{"formula": "Pd3Ir", "sg": "Pm-3m, no. 221", "xc": "PET-OMat-S (machine-learned potential)", "vL (polycrystal) [km/s]": 4.506, "vt (polycrystal) [km/s]": 2.261, "Debye characteristic temperature from elastic data [K]": 306.2}
{"formula": "Be4FeGe", "sg": "F-43m", "xc": "optPBE-vdW", "vL (polycrystal) [km/s]": 6.603, "vt (polycrystal) [km/s]": 3.506, "Debye characteristic temperature from elastic data [K]": 559.6}
{"formula": "Au7Ir", "sg": "Fm-3m, no. 225", "xc": "SevenNet-l3i5 (machine-learned potential)", "vL (polycrystal) [km/s]": 3.229, "vt (polycrystal) [km/s]": 1.032, "Debye characteristic temperature from elastic data [K]": 134.4}
{"formula": "ZnSiO3", "sg": "Pnma", "xc": "PBEsol", "vL (polycrystal) [km/s]": 9.006, "vt (polycrystal) [km/s]": 5.102, "Debye characteristic temperature from elastic data [K]": 833.6}
{"formula": "Sc4P3Bi", "sg": "Pm-3m, no. 221", "case": "in the Y4P3Bi lattice", "xc": "r2SCAN", "vL (polycrystal) [km/s]": 4.690, "vt (polycrystal) [km/s]": 3.000, "Debye characteristic temperature from elastic data [K]": 335.0}
{"formula": "Co3NiPt2", "sg": "C2/m, no. 12", "xc": "r2SCAN", "vL (polycrystal) [km/s]": 4.817, "vt (polycrystal) [km/s]": 2.443, "Debye characteristic temperature from elastic data [K]": 351.1}
{"formula": "InIr7", "sg": "Fm-3m, no. 225", "xc": "PET-OMAD-S (machine-learned potential)", "vL (polycrystal) [km/s]": 5.110, "vt (polycrystal) [km/s]": 3.010, "Debye characteristic temperature from elastic data [K]": 406.4}
{"formula": "Ni2Pt3Fe", "sg": "Cmmm, no. 65", "xc": "PBEsol", "vL (polycrystal) [km/s]": 4.929, "vt (polycrystal) [km/s]": 2.598, "Debye characteristic temperature from elastic data [K]": 367.1}
{"formula": "WPbCu6S8", "sg": "F-43m, no. 216", "xc": "PET-OMAD-S (machine-learned potential)", "vL (polycrystal) [km/s]": 4.048, "vt (polycrystal) [km/s]": 1.996, "Debye characteristic temperature from elastic data [K]": 247.3}
{"formula": "SnAlFe14", "sg": "Cmmm, no. 65", "xc": "PBEsol", "vL (polycrystal) [km/s]": 5.870, "vt (polycrystal) [km/s]": 3.177, "Debye characteristic temperature from elastic data [K]": 466.6}
{"formula": "CaAgAs", "sg": "P-6m2", "xc": "r2SCAN", "vL (polycrystal) [km/s]": 4.197, "vt (polycrystal) [km/s]": 2.194, "Debye characteristic temperature from elastic data [K]": 256.8, "measured": "CaAgAs (P-62m): Debye temperature = 278 K (single crystal, calorimetric, low-temperature Cp/T fit with T^3 and T^5 terms)"}
{"formula": "Y4P3Bi", "sg": "Pm-3m, no. 221", "xc": "LDA", "vL (polycrystal) [km/s]": 5.256, "vt (polycrystal) [km/s]": 3.090, "Debye characteristic temperature from elastic data [K]": 356.1}
{"formula": "Pd2PtMn", "sg": "P4/mmm, no. 123", "xc": "r2SCAN", "vL (polycrystal) [km/s]": 4.628, "vt (polycrystal) [km/s]": 2.352, "Debye characteristic temperature from elastic data [K]": 319.1}
{"formula": "Ni2Co3Ir", "sg": "Amm2, no. 38", "xc": "r2SCAN", "vL (polycrystal) [km/s]": 5.646, "vt (polycrystal) [km/s]": 2.958, "Debye characteristic temperature from elastic data [K]": 437.6}
{"formula": "Ga5P2As2Sb", "sg": "C2, no. 5", "xc": "r2SCAN", "vL (polycrystal) [km/s]": 5.255, "vt (polycrystal) [km/s]": 3.111, "Debye characteristic temperature from elastic data [K]": 362.0}
{"formula": "Zn2Rh4TiGe", "sg": "I4mm, no. 107", "xc": "PBEsol", "vL (polycrystal) [km/s]": 5.558, "vt (polycrystal) [km/s]": 2.720, "Debye characteristic temperature from elastic data [K]": 382.4}